compound	space group	system	functional	remark	result	lab value
PdCd3	Pm-3m	-	DFT-PBEsol	-	a 4.160 angstrom	-
Nb2CuAl	Pmmm, orthorhombic	-	DFT-PBEsol	-	a 2.823 angstrom; b 3.991 angstrom; cell length c 5.485 angstrom	-
Ge4Se3Te	-	sheet	DFT-PBEsol	doubtful: the k-mesh, or the interpolation on it, may be too coarse	a 8.002 angstrom; b 8.245 angstrom; out-of-plane distance between the outermost atoms 2.899 angstrom	-
BiSbTe3	-	Te-site As (next to 2 Bi and 4 Sb) in a sheet, 16.7% As	DFT-PBE	-	a 4.312 angstrom; b 7.449 angstrom; out-of-plane distance between the outermost atoms 7.473 angstrom; mean dopant-site bond length (CN = 6) 3.032 angstrom; relative change in area per atom -3.029 %	-
magnesium sulfide	P63mc, hexagonal	Mg-site Ag (site 2 of 2), 1 in 16	DFT (LDA)	-	a 3.954 angstrom; cell length c 12.96 angstrom; mean dopant-site bond length (CN = 4) 2.458 angstrom; atomic volume change ΔΩ/Ω0 0.018 %	-
Sb2SeTe2	R3m, rhombohedral	-	r²SCAN+D3(BJ)	-	a 4.197 angstrom; cell length c 30.06 angstrom; mass per unit volume 6.275 g/cm3; average nearest-neighbour interatomic distance 2.949 angstrom; mean interlayer distance 10.02 angstrom	-
ordered W0.5Mo0.5O3	P4mm, tetragonal	Mo-site vanadium, 1 in 4	DFT-PBE	-	a 5.288 angstrom; cell length c 4.106 angstrom; mean dopant-site bond length (CN = 5) 1.826 angstrom; atomic volume change ΔΩ/Ω0 -0.389 %	-
TaNbO5	Pm	Zr substituting for Ta, 1 in 4	DFT-PBEsol	-	a 3.862 angstrom; b 3.868 angstrom; cell length c 6.867 angstrom; mean dopant-site bond length (CN = 6) 2.078 angstrom; atomic volume change ΔΩ/Ω0 1.416 %	-
strontium tungstate	I41/amd, tetragonal	W-site vanadium, 12.5% V	DFT-PBE	-	a 7.765 angstrom; cell length c 6.898 angstrom; mean dopant-site bond length (CN = 4) 1.722 angstrom; atomic volume change ΔΩ/Ω0 -0.568 %	-
pseudobrookite-type magnesium dititanate	-	-	DFT-PBEsol	-	a 3.727 angstrom; b 9.716 angstrom; cell length c 9.998 angstrom; mass per unit volume 3.670 g/cm3; average nearest-neighbour interatomic distance 1.886 angstrom; smallest interatomic separation 1.804 angstrom	a = 3.745, b = 9.749, c = 9.991 Å (powder XRD, on the paper's own axes), density 3.66 g/cm³
Nb3MoCN2	I4mm, tetragonal	-	DFT-r2SCAN	-	a 4.397 angstrom; cell length c 8.604 angstrom; mass per unit volume 8.280 g/cm3; average nearest-neighbour interatomic distance 2.139 angstrom; smallest interatomic separation 2.138 angstrom	-
ordered Zr0.5Ti0.5Pb	Pmma, orthorhombic	Ti-site W, 12.5% W	DFT (LDA)	-	a 8.352 angstrom; b 4.071 angstrom; cell length c 5.043 angstrom; mean dopant-site bond length (CN = 12) 3.120 angstrom; atomic volume change ΔΩ/Ω0 -0.145 %	-
MgBeZn4Se6	P3m1	Ag substituting for Zn (site 1 of 4), 1 in 12	DFT-PBEsol	-	a 3.957 angstrom; cell length c 19.65 angstrom; mean dopant-site bond length (CN = 4) 2.546 angstrom; atomic volume change ΔΩ/Ω0 0.564 %	-
InGa2AlO6	R3	Hg substituting for In, 1 in 4	DFT-PBE	-	a 5.137 angstrom; cell length c 13.80 angstrom; mean dopant-site bond length (CN = 6) 2.318 angstrom; atomic volume change ΔΩ/Ω0 0.809 %	-
LaAlSi	I41md, tetragonal	-	DFT-r2SCAN	-	a 4.339 angstrom; cell length c 14.62 angstrom	a = 4.308, c = 14.662 Å (body-centered tetragonal, LaPtGe-type, powder x-ray diffraction)
Ge3Si3N8	Pm	-	DFT (LDA)	-	a 7.797 angstrom; b 2.987 angstrom; cell length c 7.822 angstrom	-
SnSi5Ge6	Pm	-	DFT-PBE	-	a 6.978 angstrom; b 4.025 angstrom; cell length c 9.867 angstrom	-
Ga2TeSe	P63mc	Zn substituting for Ga (next to 1 Ga and 3 Te), 1 in 16	PBE+D3(BJ)	-	a 3.938 angstrom; cell length c 16.18 angstrom; mean dopant-site bond length (CN = 4) 2.556 angstrom; atomic volume change ΔΩ/Ω0 -1.392 %	-
Fe	Fm-3m	-	DFT-PBEsol	doubtful	a 3.421 angstrom; mass per unit volume 9.263 g/cm3; average nearest-neighbour interatomic distance 2.419 angstrom; smallest interatomic separation 2.419 angstrom	a = 3.59 Å (γ, fcc); Fe (α (bcc), Im-3m): density 7.86 g/cm³
InGaS3	R32	-	DFT-PBE	-	a 6.451 angstrom; cell length c 17.30 angstrom; mass per unit volume 4.486 g/cm3; average nearest-neighbour interatomic distance 2.508 angstrom; average nearest-neighbor distance around Ga (CN = 6) 2.513 angstrom	-
lithium zinc thiophosphate	I-4, tetragonal	-	DFT-PBEsol	-	a 5.721 angstrom; cell length c 8.881 angstrom	a = 5.738, c = 8.914 Å (diffraction)
ordered Ga0.75Al0.25N	Cm, monoclinic	Ga-site Zn (site 1 of 3), 1 in 12	DFT-PBEsol	-	a 11.70 angstrom; b 3.161 angstrom; cell length c 5.472 angstrom; mean dopant-site bond length (CN = 4) 1.993 angstrom; atomic volume change ΔΩ/Ω0 0.203 %	-
Al2SeS	P-6m2	-	PBE+D3(BJ)	-	a 3.639 angstrom; cell length c 16.01 angstrom	-
MnFeCo5Ni	P4/mmm, tetragonal	-	DFT-PBEsol	-	a 3.473 angstrom; cell length c 6.883 angstrom; mass per unit volume 9.284 g/cm3; average nearest-neighbour interatomic distance 2.437 angstrom; average nearest-neighbor distance around Ni (CN = 12) 2.458 angstrom	-